Computed values

r2SCAN run on Cu5Be3Zn2 intermetallic (P4/mmm, no. 123) finished: E_f = -0.1 eV per atom
AFQMC on cohesion (against r2SCAN) run on lead zinc fluoride PbZnF6 (R-3, no. 148) finished: cohesive energy correction ΔE_coh from AFQMC = 0.03 eV per atom
PBE run on radium boride RaB6 (Pm-3m, no. 221), non-spin-polarized finished: K_0 = 142 GPa
r2SCAN run on B12Ca3Li2Si2 (I4/mmm, no. 139) finished: volume per atom = 13 Å³ per atom
r2SCAN run on rhodium iridium sulfide RhIr3S6 (Pc, no. 7) finished: calculated E_g (direct) = 0.66 eV
r2SCANh run on B6Cu2S3 (I4122, no. 98) finished: calculated E_g (direct) = 2.48 eV, volumetric mass density = 3.48 g/cm^3
r2SCAN run on Mn3Se4 (C2/m) finished: volumetric mass density = 5.39 g/cm^3, decomposition energy (negative if stable) = 22 meV per atom, atomization energy per atom = 3.63 eV per atom, electronic DOS g(E_F) = 0.30 per eV per atom
PBE run on rubidium phosphide Rb2P3 (Fmmm, no. 69) finished: volume per atom = 33 Å³ per atom [lab value: volume 31.77 Å³/atom (diffraction)]
r2SCAN run on titanium molybdenum silicide Ti3Mo2Si3 (P63/mcm, no. 193) finished: E_f = -0.7 eV per atom
r2SCAN+rVV10 run on ordered Bi2Te1.5Se1.5 (P-3m1, no. 164) finished: volume per atom = 33 Å³ per atom
PBE run on dirhenium trioxide (Re2O3) (R-3c, no. 167) finished: E_f = -0.9 eV per atom [lab value: Re2O3 (phase not stated): formation enthalpy -500 kJ/mol (298 K, precipitated)]
HSE06 run on B2BiF3O3 (P1, no. 1) finished: calculated E_g = 5.8 eV
r2SCANh run on CuMnO5P (C2/c, no. 15) finished: volume per atom = 11 Å³ per atom
RPBE run on C2NV4 (C2, no. 5), compare: mixture finished: RPBE equilibrium volume = 10.12 Å³ per atom, ΔE_f (RPBE) = -0.637 eV per atom
r2SCAN run on Sc2Fe3Co intermetallic (R-3m, no. 166) finished: largest site-resolved magnetic moment = 2.62 μ_B, spontaneous magnetization = 0.91 T, modulus of the electron spin polarization P(E_F) = 19 %
r2SCAN0 run on AlBO3 (P21/c) finished: calculated E_g = 9.9 eV